Li4Ca2MgSi2N6 (space group C2/m), bismuth-on-silicon substitution (Bi_Si), 1 in 4 by evGW@r2SCAN (remark: doubtful) → calculated widest band gap in the vicinity of the Fermi level 2.125 eV
RbSbS2 (space group P-1), Pb substituting for Sb (site 2 of 2), 12.5% Pb by DD-r2SCANH (remark: doubtful) → calculated widest band gap in the vicinity of the Fermi level 1.679 eV
beta-ZnP2 (space group P21/c) by revPBE0 → calculated widest band gap in the vicinity of the Fermi level 2.150 eV, calculated HOMO-LUMO energy gap ΔE_HL 2.150 eV; vs expt.: band gap = 1.6 eV (beta, monoclinic, exciton optical spectroscopy)
Bi6TeO12 (space group R-3) by optB86b-vdW → calculated widest band gap in the vicinity of the Fermi level 2.650 eV, calculated HOMO-LUMO energy gap ΔE_HL 2.650 eV
In3GaAl4N8 (space group Cm), neutral missing nitrogen atom (v_N) (site 8 of 8), 32-atom cell by RS-DDH → calculated widest band gap in the vicinity of the Fermi level 2.286 eV, calculated HOMO-LUMO energy gap ΔE_HL 0.000 eV, total spin moment m_s of the cell 1 μ_B, highest spin moment of any atom 0.033 μ_B
In3AlP2Sb2 (space group Fmm2), neutral indium-on-aluminum antisite (In_Al), 32-atom cell by HSE06 → calculated widest band gap in the vicinity of the Fermi level 0.636 eV, calculated HOMO-LUMO energy gap ΔE_HL 0.636 eV
InAl3PAs3 (space group Pm) by SCAN → calculated widest band gap in the vicinity of the Fermi level 1.675 eV, calculated HOMO-LUMO energy gap ΔE_HL 1.675 eV
Hf3TiO8 (space group Pm), lanthanum-on-hafnium substitution (La_Hf) (site 3 of 3), 1 in 12 by PBE0 (remark: doubtful) → calculated widest band gap in the vicinity of the Fermi level 2.802 eV
CsAgSe4 (space group P212121), neutral Se vacancy (next to 1 Ag and 1 Se), 24-atom cell by r2SCAN → calculated widest band gap in the vicinity of the Fermi level 1.161 eV, calculated HOMO-LUMO energy gap ΔE_HL 1.161 eV; vs expt.: undoped CsAgSe4 (P212121): band gap = 1.63 eV (optical diffuse reflectance)
HP3-silicon disulfide by CAM-B3LYP → calculated widest band gap in the vicinity of the Fermi level 7.190 eV, calculated HOMO-LUMO energy gap ΔE_HL 7.190 eV
GaSeS (space group P1) by HSE06 → calculated widest band gap in the vicinity of the Fermi level 1.780 eV, calculated HOMO-LUMO energy gap ΔE_HL 1.780 eV
Rb2Cu2TiS4 (space group P42/mcm), zirconium-on-titanium substitution (Zr_Ti), 1 in 4 by HISS → calculated widest band gap in the vicinity of the Fermi level 3.091 eV, calculated HOMO-LUMO energy gap ΔE_HL 3.091 eV; vs expt.: undoped Rb2Cu2TiS4 (P42/mcm): optical gap = 2.19 eV (at an unstated temperature, from optical measurements)
Cd3SnSe4 (space group I-42m), aluminum-on-tin substitution (Al_Sn), 1 in 4 by r2SCAN → calculated widest band gap in the vicinity of the Fermi level 0.631 eV, calculated HOMO-LUMO energy gap ΔE_HL 0.000 eV
LiScHf2O6 (space group R3), cobalt-on-lithium substitution (Co_Li), 1 in 4 by TM → calculated widest band gap in the vicinity of the Fermi level 2.309 eV, calculated HOMO-LUMO energy gap ΔE_HL 1.446 eV
Ba2LaTaO6 (space group C2/m), vanadium-on-tantalum substitution, 1 in 4 by DD-r2SCANH → calculated widest band gap in the vicinity of the Fermi level 4.354 eV, calculated HOMO-LUMO energy gap ΔE_HL 4.354 eV
SnGeSi2Se8 (space group C2), neutral Se vacancy (site 3 of 4), 48-atom cell by HSEsol → calculated widest band gap in the vicinity of the Fermi level 2.340 eV, calculated HOMO-LUMO energy gap ΔE_HL 2.340 eV
Zn2V3O8 (space group C2/m), niobium-on-vanadium substitution (Nb_V) (site 1 of 2), 1 in 6 by r2SCAN (remark: doubtful) → calculated widest band gap in the vicinity of the Fermi level 1.586 eV
K2BaCuN6O12 (space group Fmmm) by r2SCAN → calculated widest band gap in the vicinity of the Fermi level 0.663 eV, calculated HOMO-LUMO energy gap ΔE_HL 0.663 eV
MnRh2S4 (space group I41/amd) by LDA → calculated widest band gap in the vicinity of the Fermi level 0.520 eV, calculated HOMO-LUMO energy gap ΔE_HL 0.520 eV
RuSi4P4 (space group P1), Sn substituting for Si (site 2 of 4), 1 in 16 by HSE06 → calculated widest band gap in the vicinity of the Fermi level 2.190 eV, calculated HOMO-LUMO energy gap ΔE_HL 2.190 eV; vs expt.: undoped RuSi4P4 (P1): band gap = 1.9 eV (powder, diffuse reflectance)
Mg2CdSe2Te (space group Cm), zinc-on-cadmium substitution (Zn_Cd), 1 in 6 by MN15 → calculated widest band gap in the vicinity of the Fermi level 3.983 eV, calculated HOMO-LUMO energy gap ΔE_HL 3.983 eV
NaAg2AlF6 (space group R-3), lead-on-sodium substitution (Pb_Na), 1 in 4 by LDA → calculated widest band gap in the vicinity of the Fermi level 2.058 eV, calculated HOMO-LUMO energy gap ΔE_HL 0.000 eV
Bi6As2SbS11 (space group P1), far pair by PBE0-1/3 (remark: doubtful: the cells may differ in a second way, such as a distortion that only some of them made, so their differences needn't come from the stated change) → calculated widest band gap in the vicinity of the Fermi level 2.095 eV, calculated HOMO-LUMO energy gap ΔE_HL 2.095 eV
KAuC2 (space group P4/mmm), mercury-on-gold substitution (Hg_Au), 1 in 8 by r2SCAN+SOC → calculated widest band gap in the vicinity of the Fermi level 1.421 eV, calculated HOMO-LUMO energy gap ΔE_HL 0.000 eV